Simulation summary

Task: estimate the r2SCAN meta-GGA result for Fe3PtPd2Ni2 (space group Amm2) (+1% biaxial strain in the (010) plane).
Answer: calculated VBM–CBM gap 0.00 eV

Q: What does HSE06 hybrid DFT give for CsMnBiCl6 (space group P312)?
A: The calculated VBM–CBM gap is 4.62 eV.

Q: What does HSE06 hybrid DFT give for PbCd4Te5 (space group I4/mmm, tetragonal)?
A: The calculated VBM–CBM gap is 0.00 eV.

Task: estimate the OFR2 result for orthorhombic perovskite SrSnO3 (space group Pnma, orthorhombic) (sheared by +1.8% between the [001] and [010] axes).
Answer: calculated VBM–CBM gap 2.14 eV
When unstrained SrSnO3 (Pnma) is measured, the band gap is 4.1 eV.